| Crystal | Space group | Case | Method | Remark | Volume [Å³ per atom] | observed |
|---|---|---|---|---|---|---|
| Hf2SSeTe2 | Pmm2 | at 1 GPa | r²SCAN | - | 28.4 | - |
| ordered Cd$_{0.625}$Hg$_{0.375}$S | P3m1 | (11$\bar{2}$0) biaxial strain, ε = +0.8% | Stillinger-Weber (force field) | - | 25.2 | - |
| Cr3As | Pm-3n | - | LDA | - | 11.3 | - |
| Ba1 O3 Sr3 | R3m | - | r²SCAN | - | 27.8 | - |
| B1 yttrium monotelluride | - | - | PET-OMat-S (machine-learned potential) | - | 29.3 | volume 28.30 Å³/atom (diffraction) |
| Al3 O1 | P6$_3$22 | - | MS0 | - | 13.5 | - |
| BaGd2Se3 | P-3m1 | - | PET-OMat-S (machine-learned potential) | not the ground state | 28.4 | - |
| carbon dioxide phase III | - | under an applied pressure of 8 GPa | PET-OMat-S+D3(BJ) (machine-learned potential) | - | 10.7 | CO2 (Pa-3) at ambient pressure: volume 14.82 Å³/atom (150 K, diffraction) |
| C14 TaCo2 | P63/mmc | - | EAM (force field) | - | 13.0 | TaCo2 (Fd-3m): volume 12.59 Å³/atom (diffraction) |
| Sr2Ca2MgCdP4 | Cm | +1% uniaxial strain along [100] | r²SCAN | - | 25.1 | - |
| C$_4$H$_{10}$N$_2$S$_4$ | P2$_1$/c | under an applied pressure of 2 GPa | rVV10 | - | 11.1 | - |
| S2 Se1 Sn5 Te2 | R$\bar{3}$m | under an applied pressure of 8 GPa | SevenNet-0 (machine-learned potential) | - | 24.7 | - |
| AlGaTe2 | P4/nmm | -1% biaxial strain in the (001) plane | HSE06 | - | 24.4 | - |
| Ba4 Pd1 | Fdd2 | - | PBEsol | - | 49.8 | - |
| Sb2Se2S | R3m | - | LDA | - | 24.3 | - |
| ferroelectric orthorhombic hafnium(IV) oxide | - | -2.25% uniaxial deformation along [001] | HSE06 | - | 11.0 | unstrained HfO2 (P21/c): volume 11.53 Å³/atom (diffraction) |